Calculated properties

At the DFT (PBEsol) level, Sr2Au4ZnSi3 (C222) shows an electronic DOS in a window of about ±0.4 eV centered on the Fermi energy of 0.390 states/eV per atom.
In experiments on bulk SiO2 (P42/mnm), the optical gap is 8.75 eV (single crystal, 290 K, optical absorption threshold). According to HISS, the (101) surface of alpha-cristobalite SiO2 (P41212) (8.2 Å film) has a calculated lowest direct bandgap of 8.378 eV.
According to PET-OMAD-S (machine-learned potential), Ga5NAs4 (Imm2) has a V/N of 19.9 Å³ per atom.
At the HSE06 hybrid DFT level, Cs2NbSeCl5 (100) (I4mm) (thickness t = 3.6 Å) shows an electron affinity χ of 3.82 eV.
According to SevenNet-l3i5 (machine-learned potential), CeRuSn (C2/m) has a V/N of 23.0 Å³ per atom.
At the SevenNet-0 (machine-learned potential) level, Ga5PAs4 (Imm2) shows a V/N of 23.1 Å³ per atom.
According to PBEsol+D3(BJ), RbBaBr3 (Pmmn) has an electron effective mass m* of 0.38 m0.
According to r2SCAN+SOC, Nb6CN2 (10-10) (P-31m) (thickness t = 9.2 Å) has an electronic DOS in a window of about ±0.2 eV centered on the Fermi energy of 0.634 states/eV per atom.
According to HSE06+D3(BJ), a neutral Sn vacancy (site 1 of 3) in MgSn3Zn2O6 (Cm) (24-atom cell, from the pure elements) (remark: doubtful: it includes the strain energy of another functional's geometry) has a formation energy of 5.38 eV.
According to HSE06 hybrid DFT, the (100) surface of HfTi2C (Cmmm) (4.6 Å film) has a work function φ of 3.92 eV.
According to MACE-MPA-0 (machine-learned potential), FeIr2 (P-3m1) has a ΔE_f of -0.02 eV atom⁻¹.
At the r2SCAN+D3(BJ)-ATM level, P substituting for O (site 2 of 2) in orthorhombic LaGaO3 (Pnma) (1 in 24) shows a total magnetic moment per cell of 1 μB and a highest spin moment of any atom of 0.393 μB.
When SrHfO3 (cubic perovskite, Pm-3m) is measured, the band gap is 6.1 eV. At the RS-DDH level, tetragonal perovskite SrHfO3 shows a calculated largest eigenvalue gap in the neighborhood of the Fermi level of 6.267 eV and a calculated E_gap (HOMO-LUMO) of 6.267 eV.
According to r2SCAN-L, a Nb atom occupying a Zr lattice site (site 1 of 2) in Hf4Zr3Ti (Pmn2_1) (1 of 12 replaced) has an electronic DOS in a window of about ±0.4 eV centered on the Fermi energy of 1.077 states/eV per atom.
At the DFT (PBEsol) level, Mn2CrCGe (I4/mcm) (remark: doubtful) shows an electronic DOS in a window of about ±0.2 eV centered on the Fermi energy of 0.816 states/eV per atom, a spin polarisation in the vicinity of the Fermi level of -39.02 %, a shear modulus (VRH average) of 113.9 GPa, a Young's modulus (Voigt–Reuss–Hill average) of 292.8 GPa, a single-crystal elastic constant C11 of 430.7 GPa and a single-crystal elastic constant C12 of 136.4 GPa.
At the rigid-ion Morse (force field) level, MgSi2O5 (Cmcm) (remark: doubtful: it relaxed to a cell whose proportions differ from the given one's by over 8%; without LO-TO splitting) shows an ω_max(Γ) of 924 1/cm.